Simulation summary

| Crystal | Symmetry | System | Method | Remark | Result | lab value |
|---|---|---|---|---|---|---|
| GeSi4C5 | #119 | - | PET-OMat-S (machine-learned potential) | - | formation energy -0.13 eV atom⁻¹ | - |
| WMo2S6 | #156 | -2% uniaxial strain along [11-20] | GFN1-xTB (tight binding) | doubtful: it relaxed to a cell whose proportions differ from the given one's by over 8% | electron band mass 0.90 m₀ | - |
| Zn2In2O5 | #194 | +3% biaxial strain in the (0001) plane | MACE-MPA-0 (machine-learned potential) | - | E_strain 19.00 meV/atom; average in-plane normal stress (+ tensile, − compressive) 7.033 GPa | - |
| Ga2B2N3As | #25 | - | rVV10 | - | formation energy 0.05 eV atom⁻¹ | - |
| Na4BrCl3 | #221 | +4.5% biaxial strain in the (001) plane | DFT-PBE | - | atomic volume 25.8 Å³ per atom | - |
| wurtzite GaN | #186 | at 16 GPa | DFT-PBEsol | - | theoretical minimum direct band gap 2.379 eV | GaN (wurtzite, P63mc) at ambient pressure: band gap = 3.4 eV (optical) |
| CdZn2S3 | #156 | - | DFT-PBE | - | bulk modulus B 62 GPa | - |
| rock salt LaAs | - | - | DFT (LDA) | - | bulk modulus B 77 GPa | bulk modulus = 92 GPa |
| CdHgSSe | P3m1 | +0.75% uniaxial strain along [11-20] | PET-OMat-S (machine-learned potential) | - | atomic volume 28.5 Å³ per atom | - |
| Ag4CuNiSn2 | #115 | - | DFT (LDA) | - | theoretical electronic band gap 0.00 eV | - |
| VNbO4 | #65 | +3% uniaxial strain along [010] | DFT-PBE | - | atomic volume 11.4 Å³ per atom | - |
| BaSrTi2O6 | #107 | - | rigid-ion Morse (force field) | doubtful | atomic volume 12.5 Å³ per atom | - |